crystal & space group & system & functional & remark & result & observed \\
\hline
strontium titanium fluoride (SrTiF$_{5}$) & C2/c, monoclinic & under 6 GPa & PBEsol & - & largest atomic spin magnetic moment 0.717 μB & - \\
Pd2AgSn2 & P-3m1 & - & r²SCAN+D3(BJ) & - & D(E) averaged from about 0.2 eV below to about 0.2 eV above E$_{F}$ 0.282 states/eV per atom & - \\
Zr$_{4}$InC$_{2}$Se & P$\bar{6}$m2, hexagonal & - & PBEsol & - & volume 17.0 Å3/atom & - \\
famatinite-type Cu$_{3}$AsSe$_{4}$ & - & -0.8% uniaxial deformation along [001] & PBEsol & - & lowest ω$_{opt}$(Γ) (< 0 if imaginary) 60.59 cm⁻¹ & - \\
Zr$_{2}$NbC$_{2}$N & I4/mmm, tetragonal & - & r2SCAN & - & formation energy from the elements -1.14 eV per atom & - \\
potassium cadmium hydride (K$_{3}$CdH$_{5}$) & I4/mcm, tetragonal & - & PBEsol & without LO-TO splitting & ω$_{max}$(Γ) 1471 cm⁻¹ & - \\
potassium yttrium lutetium fluoride (KYLuF$_{7}$) & Amm2, orthorhombic & - & r2SCAN & - & lowest ω$_{opt}$(Γ) (< 0 if imaginary) 32.91 cm⁻¹; average ε$_{∞}$ 2.089; mean long-wavelength refractive index 1.445 & - \\
ceria (CeO2) & Fm-3m & +3% shear strain between [001] and [110] & PET-OMat-S (machine-learned potential) & - & strain-induced change in total energy 1.907 meV/atom; τ$_{shear}$ 1.480 GPa & - \\
In-Ga compound In$_{2}$Ga & C2/m, monoclinic & - & PBEsol & without LO-TO splitting & ω$_{max}$(Γ) 124 cm⁻¹ & - \\
barium strontium hafnium selenide (Ba$_{3}$SrHf$_{2}$Se$_{8}$) & C2, monoclinic & - & MACE-MPA-0 (machine-learned potential) & - & bulk modulus K 26 GPa & - \\
SrCaNI & P$\bar{3}$m1, trigonal & - & PBEsol & - & conduction-band effective mass 0.67 m_0 & - \\
PtSiS3 & C2/m & - & rVV10 & - & formation energy from the elements -0.62 eV per atom & - \\
iron gold fluoride (FeAuF$_{6}$) & R$\bar{3}$, rhombohedral & - & r²SCAN+rVV10 & - & net magnetization 0.38 μ_B/atom & - \\
Ba2In2O5 & Ima2 & +2.4% uniaxial strain along [100] & PBEsol & - & calculated VBM–CBM gap 0.89 eV & Ba2In2O5 (Ima2): optical gap = 2.94 eV (at an unstated temperature, by diffuse reflectance spectroscopy, on a polycrystal) \\
ordered Ba0.5Sr0.5HfO3 & R3, No. 146 & at a pressure of 10 GPa & r2SCAN & - & calculated lowest direct bandgap 5.347 eV & - \\
CaCuTeF & P4/nmm, tetragonal & ε$_{biax}$ = -0.75% in the (001) plane & LAK & - & calculated VBM–CBM gap 2.16 eV & - \\
Ca$_{3}$GeO$_{5}$ & P$\bar{4}$3m, cubic & - & LDA & without LO-TO splitting & ω$_{max}$(Γ) 784 cm⁻¹ & - \\
niobium gold gallium carbide (Nb$_{4}$AuGaC$_{2}$) & P$\bar{6}$m2, hexagonal & - & vdW-DF3-opt2 & doubtful: it includes the strain energy of another functional's geometry & formation energy from the elements -0.54 eV per atom & - \\
Li2MgCdAs2 & P-4m2 & - & HSE06 & - & a-axis length 4.402 angstrom; lattice constant c 6.214 angstrom; ρ$_{calc}$ 4.143 g/cm³; average nearest-neighbor distance 2.685 angstrom; mean bond length at the Cd site for 4-fold coordination 2.723 angstrom & - \\
Au$_{2}$CuSbSe$_{4}$ & I$\bar{4}$2m, tetragonal & - & r²SCAN+D4 & - & formation energy from the elements -0.02 eV per atom & - \\
MnGe4SSe4 & R3m & - & WC & not the ground state; doubtful: it includes the strain energy of another functional's geometry & formation energy from the elements -0.32 eV per atom & - \\
LaRh2B2O & I4/mmm & +1.5% shear strain between [110] and [001] & HSE06 & - & lowest ω$_{opt}$(Γ) (< 0 if imaginary) 115.5 cm⁻¹ & - \\
PbSiS4 & I-4 & - & optB88-vdW & doubtful: it relaxed to a cell whose proportions differ from the given one's by over 8% & conduction-band effective mass 0.41 m_0 & - \\
TaInSe2 & P-6m2 & - & PBEsol & - & volume 23.0 Å3/atom & - \\
TiW2N3 & P63mc & - & PBEsol & - & formation energy from the elements -0.63 eV per atom & - \\
strontium calcium tin oxide (SrCaSnO$_{4}$) & Pmc2$_{1}$, orthorhombic & - & r2SCAN & - & ρ$_{calc}$ 5.289 g/cm³; average nearest-neighbor distance 2.176 angstrom; a-axis length 3.314 angstrom; unit-cell edge length b 5.925 angstrom; lattice constant c 9.925 angstrom; mean bond length at the Ca site for 7-fold coordination 2.472 angstrom & - \\
Pd-Cu-Au compound Pd$_{2}$CuAu & P4/mmm, tetragonal & - & PET-OMat-S (machine-learned potential) & - & elastic stiffness coefficient c$_{44}$ 77.15 GPa; ν$_{H}$ 0.397; longitudinal wave speed c$_{L}$ in a polycrystal 3.847 km/s; S-wave velocity of the polycrystalline material 1.591 km/s; Θ$_{D}$ (elastic) 216.9 K & - \\
Mg-Pt-Pd-Ga compound Mg$_{3}$Pt$_{2}$PdGa$_{3}$ & P$\bar{6}$2m, hexagonal & - & r2SCAN & doubtful & D(E) averaged from about 0.2 eV below to about 0.2 eV above E$_{F}$ 0.278 states/eV per atom & - \\
Ba2Ga4Se3STe4 & Pm & - & PET-MAD-S 1.6 (machine-learned potential) & - & bulk modulus K 27 GPa & - \\
gold aluminum silicide (AuAl$_{4}$Si) & P4/mmm, tetragonal & - & PET-OMat-S (machine-learned potential) & - & bulk modulus K 90 GPa & - \\
Nb-V-Mo compound Nb$_{5}$VMo$_{2}$ & C2, monoclinic & -3% uniaxial deformation along [100] & PET-OMat-S (machine-learned potential) & - & volume 17.0 Å3/atom & - \\
Ti2NbAl3 & P-6m2 & - & MACE-MPA-0 (machine-learned potential) & - & formation energy from the elements -0.25 eV per atom & - \\